Calculated properties

compound & space group & case & method & theoretical bandgap energy [eV] & experimental value \\
\hline
In$_3$As$_2$Sb & No. 119 & - & PW91 & 0.00 & - \\
Mo$_3$Ag & No. 10 & - & LAK & 0.00 & - \\
ordered Sn$_{0.25}$Si$_{0.75}$ & No. 160 & - & GW (G₀W₀@PBE) & 0.60 & - \\
BaNi2PbSi & I4mm & - & DFT-PBE & 0.00 & - \\
AgCu2Ga & P4/mmm & - & DFT (LDA) & 0.00 & - \\
SnPSe$_3$ & No. 14 & - & DFT-PBE & 1.27 & band gap 1.73 eV (single crystal) \\
CsAuTe & No. 51 & - & mBJ & 1.75 & - \\
ordered Ga$_{0.75}$Al$_{0.25}$N & No. 8 & uniaxial strain ∥ [001]: -2.4% & HSE06@PBE & 3.71 & Ga0.75Al0.25N (alloy): optical gap 4.2 eV (film, nanostructure, 10 K, approximate absorption edge, waveguide layer in GaN quantum dot heterostructure, photoluminescence excitation) \\
As$_2$O$_3$ & No. 43 & - & PBE+D4 & 3.66 & As2O3 (monoclinic, P21/c): band gap 4.0 eV \\
Ga$_7$P$_4$As$_3$ & No. 146 & biaxial ε$_∥$ = +0.5%, (0001) plane & revPBE & 1.27 & - \\
Hf2SnGeO8 & Immm & +2.4% uniaxial strain along [100] & DFT-PBE & 1.96 & - \\
IrNi$_2$AgAl$_4$ & No. 123 & - & revTPSS & 0.00 & - \\
CdI2-type PtSe$_2$ & - & biaxial ε$_∥$ = -2.25%, (0001) plane & PBE+D3(BJ) & 0.00 & PtSe2 (1T, P-3m1): band gap 0.62 eV (film, bilayer, scanning tunneling spectroscopy) \\
ScInGa$_2$O$_6$ & No. 146 & ordered R3 structure with 75% unlike-atom pairs & DFT-PBEsol & 2.76 & - \\
Sb$_2$S$_3$ & No. 166 & biaxial ε$_∥$ = -0.5%, (0001) plane & mBJ & 0.69 & unstrained Sb2S3 (orthorhombic stibnite, Pnma): band gap 1.7 eV (single crystal, optical absorption) \\
wurtzite GaN & P63mc & -1% uniaxial strain along [11-20] & HSE06@PBE & 2.91 & unstrained GaN (wurtzite, P63mc): band gap 3.39 eV (298 K) \\